DFT results

## Hf$_5$TaC$_4$ (space group P3m1, no. 156)
PET-OMat-S (machine-learned potential) results
volume: 15 Å3/atom

## Sn$_4$S$_5$Se$_2$Te (space group Cm, no. 8), biaxially strained by +2.25% in the (001) plane
r2SCAN results
volume: 27 Å3/atom

## BaSb$_2$ (space group P2$_1$/m, no. 11), biaxially strained by +3% in the (001) plane
r2SCAN results
volume: 37 Å3/atom

## In$_5$Al$_3$P$_8$ (space group R3m, no. 160), 25% unlike-species pairs, R3m ordering
PBEsol results
volume: 23 Å3/atom

## SnSi3C4 (space group P-43m), -1.2% uniaxial strain along [111]
r2SCAN results
volume: 11 Å3/atom

## PtNiGeSi (space group P2$_1$/m, no. 11), biaxially strained by -0.75% in the (100) plane
PBE results
volume: 14 Å3/atom

## CoNiSi$_4$ (space group P4/mmm, no. 123), biaxially strained by -3% in the (001) plane
GFN1-xTB (tight binding) results
volume: 14 Å3/atom

## Fe$_4$CoNi (space group Amm2, no. 38)
MEAM (force field) results
volume: 12 Å3/atom

## GeO$_2$ (space group P4$_1$2$_1$2, no. 92)
MACE-MPA-0 (machine-learned potential) results
volume: 16 Å3/atom
observed: GeO2 (P42/mnm): volume = 9.26 Å³/atom (diffraction)

## Fe$_3$CoNi$_2$ (space group P4/mmm, no. 123), biaxially strained by -1% in the (001) plane
PBE results
volume: 11 Å3/atom

## Zr2VPd3Si3 (space group Amm2)
PET-OMat-S (machine-learned potential) results
volume: 16 Å3/atom

## defect chalcopyrite CdGa$_2$Te$_4$ (space group I$\bar{4}$, no. 82)
PBEsol results
volume: 31 Å3/atom
observed: volume = 31.32 Å³/atom (diffraction)